Simulation summary

With r²SCAN+D3(BJ), we obtain for VZr2Se5S (space group Cm) a DOS within ~0.4 eV of EF of 0.371 states/eV per atom, a spin polarisation near the Fermi level of 71.96 %, a maximum phonon frequency at Γ (simulation cell) of 308.6 cm^-1, a largest atomic spin magnetic moment of 1.395 μB and an enthalpy of mixing ΔH_mix from the P3̄1m end members VZr₂S₆ and VZr₂Se₆ of 0.363 meV atom⁻¹. Calculations on Mg3CdIn2Bi2 (space group Fmmm) with PBEsol yield a bulk modulus B of 47 GPa. Calculations on Rb₂AuLiSe₂ (space group C2/m) with PET-OMAD-S (machine-learned potential) yield a G_VRH of 6.37 GPa, an E_VRH of 16.66 GPa, a ν_VRH of 0.308, a polycrystalline longitudinal sound velocity of 2.303 km s⁻¹, a vt (polycrystal) of 1.213 km s⁻¹ and an elastic Debye temperature θD of 124.6 K. With HSE06, we obtain for Sr6Se3TeS2 (space group C2/m) (on the lattice of Ba6Se3TeS2) a theoretical electronic band gap of 3.12 eV. With r2SCAN, we obtain for NaLiBF₅ (space group C2/c) (remark: doubtful: two programs disagree under PBEsol) an a-axis length of 7.891 Å and an average distance from Li to its 6 nearest neighbors of 2.100 Å. Calculations on Mg₂Hg₂STe₃ (space group Pmm2) with r2SCAN yield a hole effective mass (harmonic mean over directions) of 0.258 m_e. With PET-OMAD-S (machine-learned potential), we obtain for Re₉C₂N (space group P6̄2m) a V/N of 12.2 Å^3/atom. Calculations on K₂Na₂GeO₄ (space group C2/m) with r2SCAN yield a theoretical electronic band gap of 1.32 eV. Calculations on Ti2PtN (space group R-3m) (on the lattice of Ti2RhN) with LDA yield a DOS within ~0.2 eV of EF of 0.578 states/eV per atom and a mean magnitude of the group velocity on the Fermi surface of 3.377 10⁵ m/s. With HSE06, we obtain for Cs2SrMg2S4 (space group C2/m) an a-axis length of 16.36 Å, a unit-cell parameter b of 4.253 Å, a cell parameter along the c axis of 8.208 Å, a calculated density of 3.264 g/cm³, a ⟨dNN⟩ of 2.739 Å and a conventional-cell β of 109.1 degrees. With r2SCAN, we obtain for Tl₂SBr₆ (space group Fm3̄m) an electron effective mass m* of 0.35 m_e. With PBEsol, we obtain for Ti₃Mo (space group Amm2) an enthalpy of formation of -0.02 eV/atom. With WC, we obtain for NbVC (space group P4/nmm) (remark: doubtful: it includes the strain energy of another functional's geometry) an enthalpy of formation of -0.53 eV/atom. With PBEsol, we obtain for AgC₂N₃ (space group Pnma) (uniaxially strained by -2% along [001]) (remark: doubtful: the cell isn't fully relaxed) a V/N of 15.2 Å^3/atom. In experiments on unstrained AgC2N3 (Pnma), the volume is 14.53 Å³/atom (diffraction). With PET-OMAD-S (machine-learned potential), we obtain for PbSi₃CGe₃ (space group Amm2) (cell parameters taken from SnSi₃CGe₃) (remark: without LO-TO splitting) a highest optical phonon frequency at Γ of 650 cm^-1. Calculations on SrZn₂Ga₃ (space group P6/mmm) with r2SCAN yield a V/N of 19.5 Å^3/atom. Calculations on SnSi₂Ge (space group Cm) with GW (G₀W₀@HSE06) yield a theoretical electronic band gap of 0.89 eV. Calculations on ZrNiSb (space group P6₃mc) with r2SCAN yield an enthalpy of formation of -0.66 eV/atom. Calculations on LuAu₂In (space group Fm3̄m) with r2SCAN yield a V/N of 20.2 Å^3/atom. As measured, it has a volume of 19.84 Å³/atom (diffraction). With PBEsol, we obtain for CdMgSeTe (space group I2₁2₁2₁) a theoretical electronic band gap of 1.22 eV. Calculations on V₃Zn₆Al₂Ga (space group C2/m) (-0.75% biaxial strain parallel to (001)) with PBEsol (remark: without LO-TO splitting) yield a highest optical phonon frequency at Γ of 366 cm^-1. Calculations on Mg5S2Se2Te (space group R3m) with PET-MAD-S 1.6 (machine-learned potential) yield an enthalpy of formation of -1.44 eV/atom. With PBEsol+U, we obtain for MgZn₅Se₄Te₂ (space group P3m1) an electron effective mass m* of 0.13 m_e. With PBEsol, we obtain for MgLa₂Al (space group Fm3̄m) a V/N of 27.8 Å^3/atom.